Calculated properties

We ran PBE+D3(BJ) on an atomically thin sheet of rhombohedral Sb₂Te₃ (space group R-3m) (1L nanosheet) and found that its mean nearest-neighbor separation is 3.017 Å, its vertical height h between the lowest and highest atoms is 7.394 Å and its a-axis lattice constant is 4.228 Å.

When a neutral vacancy on the platinum sublattice in trigonal IrPtO₄ (space group P-3m1) (simulation box of 24 atoms) is calculated with PBE+D3(BJ), the average displacement of first-nearest-neighbor atoms away from the defect site is 0.171 Å and the maximum displacement of a host atom from its unrelaxed position is 0.191 Å.

When monoclinic Al₃GaPAs₂Sb (space group Cm) is calculated with HSE06+D3(BJ)-ATM (remark: doubtful: it includes the strain energy of another functional's geometry), the mixing energy relative to Ga₄PAs₂Sb and Al₄PAs₂Sb in the P-42m structure is 1.605 meV per atom.

When the (100) surface plane of tetragonal CaLi₂ (space group I4/mmm) (d_slab = 13.3 Å) is calculated with DFT-PBE, the vacuum work function is 2.92 eV.

When Si substituting for Al (4-fold site) in Al2NP (space group R3m) (12.5% Si) is calculated with PBE+D3, the calculated E_LUMO − E_HOMO is 0.000 eV.

When the (110) surface plane of monoclinic OsCoSb₄ (space group P2/m) (d_slab = 5.6 Å) is calculated with DFT-PBEsol (remark: doubtful: it includes the strain energy of another functional's geometry), the surface energy γ is 0.72 J/m2.

We ran DFT-r2SCAN on the (11-20) surface plane of trigonal LiAlS₂ (space group P3m1) (d_slab = 11.3 Å) and found that its electron affinity (EA) is 3.48 eV.

When orthorhombic CrTiHfN₃ (space group Imm2) is calculated with DFT-r2SCAN, the ΔEf is -1.58 eV per atom.

In experiments on In (I4/mmm), the work function is 4.12 eV. We ran BLYP on the (110) surface plane of cubic In (space group Fm-3m) (d_slab = 6.8 Å) and found that its vacuum work function is 3.33 eV.

In the lab, bulk Ga0.5In0.5Sb (alloy, F-43m) shows a band gap of 0.43 eV. We ran DFT (LDA) on the (11-20) surface plane of trigonal InGaSb₂ (space group P3m1) (d_slab = 8.9 Å) and found that its calculated Eg^dir is 1.042 eV.

We ran DFT-PBE on the (001) surface of CoNiAl2 (space group P21) (9.1 Å film) and found that its electronic density of states near the Fermi level (within about 0.2 eV) is 0.628 states/eV per atom.

Experiment gives NiTiO3 (R-3) a formation enthalpy of -1202.4 kJ/mol (298 K). When ilmenite NiTiO₃ is calculated with DFT-PBE (remark: not the ground state; doubtful: it includes the strain energy of another functional's geometry), the ΔEf is -2.10 eV per atom.

When neutral selenium on the antimony site (site 1 of 2) in rhombohedral GeSb₂Se₄ (space group R3m) (28-atom supercell, elemental reference states) is calculated with r²SCAN+rVV10 (remark: doubtful: it includes the strain energy of another functional's geometry), the ΔEf is 1.37 eV.

We ran revTPSS on a neutral B interstitial in WVN2 (space group P63/mmc) (32-atom cell, from the pure elements) (remark: doubtful: it includes the strain energy of another functional's geometry) and found that its ΔEf is 3.68 eV.

When the (010) surface of Ta2WMo2 (space group Fmmm) (4.6 Å film) is calculated with DFT-PBEsol, the electronic density of states near the Fermi level (within about 0.2 eV) is 1.208 states/eV per atom.

We ran DFT-PBE on tetragonal PbSnTe₂ (space group P4/mmm) and found that its cell volume per atom is 34.2 Å^3/atom.

When tellurium-site antimony (site 1 of 4) in triclinic MoTe₄Br (space group P-1) (1 in every 16 substituted) is calculated with DFT-r2SCAN (remark: doubtful: it includes the strain energy of another functional's geometry), the ΔE_sub is 0.88 eV.

We ran revPBE+D3(BJ) on the (100) surface plane of tetragonal SrAu₂As₂ (space group P4/nmm) (d_slab = 4.5 Å) and found that its electronic density of states near the Fermi level (within about 0.2 eV) is 0.434 states/eV per atom.

We ran DFT-PBE on the (010) surface plane of orthorhombic PtPdGeSi (space group Pmc2₁) (d_slab = 18.5 Å) and found that its surface energy γ is 1.62 J/m2.

When neutral interstitial palladium in half-Heusler YPdSb (simulation box of 24 atoms) is calculated with rVV10, the calculated E_LUMO − E_HOMO is 0.000 eV.

We ran rev-vdW-DF2 on a sheet of HfSn2S5Se (space group Cm) (1 layer) and found that its electron effective mass m* is 0.54 m_e.

When cubic K₃SbS₄ (space group I-43m) is calculated with PBE0@PBE, the calculated energy band gap is 4.05 eV.

When a neutral vacancy on the tellurium sublattice (site 1 of 2) in monoclinic Cd₄SSeTe₂ (space group Pm) (32-atom supercell, elemental reference states) is calculated with WC (remark: doubtful: it includes the strain energy of another functional's geometry), the ΔEf is 1.54 eV.

We ran DFT-PBEsol on rhombohedral Fe₃Co (space group R-3m) and found that its a-axis lattice constant is 7.910 Å and its c lattice constant is 2.430 Å.